First-principles data

alpha-diplatinum silicide, Fe_Pt, substitution level 1/16 | GGA-PBEsol | D(E) averaged from about 0.4 eV below to about 0.4 eV above EF: 0.281 states/eV per atom
L12-ordered AgAu3 | LDA | D(E) averaged from about 0.4 eV below to about 0.4 eV above EF: 0.279 states/eV per atom
ZrTi2 [P6/mmm], Y_Zr, with 16.7% yttrium | GGA-PBEsol | D(E) averaged from about 0.4 eV below to about 0.4 eV above EF: 1.122 states/eV per atom
Mn3Ge [Pm-3m] | LDA | D(E) averaged from about 0.4 eV below to about 0.4 eV above EF: 1.117 states/eV per atom | electron spin polarization in an energy window around EF: 35.70 % | largest atomic spin magnetic moment: 1.830 μB; vs measured: Mn3Ge (hexagonal, P63/mmc): ordered moment 2 μB (for Mn, neutron diffraction)
FeCo [R-3m] | GGA-PBE (remark: doubtful) | D(E) averaged from about 0.4 eV below to about 0.4 eV above EF: 0.658 states/eV per atom | electron spin polarization in an energy window around EF: -56.56 %
Li [Fm-3m] | GGA-PBE | D(E) averaged from about 0.4 eV below to about 0.4 eV above EF: 0.497 states/eV per atom | polycrystalline shear modulus in the Voigt-Reuss-Hill approximation: 5.79 GPa | Young's modulus (Voigt–Reuss–Hill average): 15.27 GPa | C11: 16.31 GPa | C12: 12.78 GPa | C44: 12.10 GPa; vs measured: Li (Im-3m): shear modulus 4 GPa (298 K, Hill average of elastic constants measured by nanoindentation); Li (phase not stated): Young's modulus 11.5 GPa (83 K, low reliability)
Sr2ZrRuO6 [I4/m] | vdW-DF | D(E) averaged from about 0.4 eV below to about 0.4 eV above EF: 0.289 states/eV per atom | electron spin polarization in an energy window around EF: -66.25 % | largest atomic spin magnetic moment: 1.349 μB
SnSiGe2 [R3m], B_Si (site 2 of 2), substitution level 1/8 | r²SCAN | D(E) averaged from about 0.4 eV below to about 0.4 eV above EF: 0.086 states/eV per atom
ScNbS2Se2 [P3m1], S_Se[0] (next to 3 Sc), supercell of 24 atoms | PBE+D3(BJ) | D(E) averaged from about 0.4 eV below to about 0.4 eV above EF: 0.701 states/eV per atom
WMoN2 [P3m1], neutral Mo vacancy (site 1 of 2), 32-atom cell | revTPSS | D(E) averaged from about 0.4 eV below to about 0.4 eV above EF: 0.355 states/eV per atom
FeNiB2 [P21/m] | GGA-PBEsol | D(E) averaged from about 0.4 eV below to about 0.4 eV above EF: 0.484 states/eV per atom
A15 Ti3Hg, V_Hg[0], supercell of 32 atoms | GGA-PBE | D(E) averaged from about 0.4 eV below to about 0.4 eV above EF: 1.259 states/eV per atom
Zr4CN3 [R-3m], Hf substituting for Zr (next to 6 N), 6.25% Hf | GGA-PBE | D(E) averaged from about 0.4 eV below to about 0.4 eV above EF: 0.276 states/eV per atom
TiPd2PtSi3Ge [Pm] | LDA | D(E) averaged from about 0.4 eV below to about 0.4 eV above EF: 0.535 states/eV per atom
LiCdGa2 [P2/m], neutral Ga vacancy (site 2 of 2), 24-atom cell | GGA-PBE (remark: doubtful: the k-mesh, or the interpolation on it, may be too coarse) | D(E) averaged from about 0.4 eV below to about 0.4 eV above EF: 0.322 states/eV per atom
BaFe2PbO6 [P4/mmm], F substituting for O (6-fold site), 16.7% F | GGA-PBE | D(E) averaged from about 0.4 eV below to about 0.4 eV above EF: 0.309 states/eV per atom | electron spin polarization in an energy window around EF: -31.63 % | net spin magnetisation per cell: 6.914 μB | largest atomic spin magnetic moment: 2.828 μB
face-centered cubic aluminum | r²SCAN | D(E) averaged from about 0.4 eV below to about 0.4 eV above EF: 0.392 states/eV per atom
TiMoS2Se2 [P3m1], V_Se[0] (next to 3 Mo), supercell of 24 atoms | GFN1-xTB (tight binding) | D(E) averaged from about 0.4 eV below to about 0.4 eV above EF: 0.634 states/eV per atom
In4GaSb4P [Imm2] | PBE+D3(BJ) | D(E) averaged from about 0.4 eV below to about 0.4 eV above EF: 0.064 states/eV per atom
Y4Al2SnPbSi4 [P-1] | AM05 | D(E) averaged from about 0.4 eV below to about 0.4 eV above EF: 0.416 states/eV per atom | energy relative to the composition-weighted average of Y2AlSnSi2 and Y2AlPbSi2 in their C2/m forms: 2.367 meV atom⁻¹
Sn2GeSi [P3m1] | r²SCAN | D(E) averaged from about 0.4 eV below to about 0.4 eV above EF: 0.216 states/eV per atom
BaZn2 [Imma], La substituting for Ba, 1 in 8 | GGA-PBE | D(E) averaged from about 0.4 eV below to about 0.4 eV above EF: 0.740 states/eV per atom
palladium silicide [P31m] | LDA | D(E) averaged from about 0.4 eV below to about 0.4 eV above EF: 0.204 states/eV per atom
InGaTe2 [P4/mmm] | r2SCAN+SOC | D(E) averaged from about 0.4 eV below to about 0.4 eV above EF: 0.381 states/eV per atom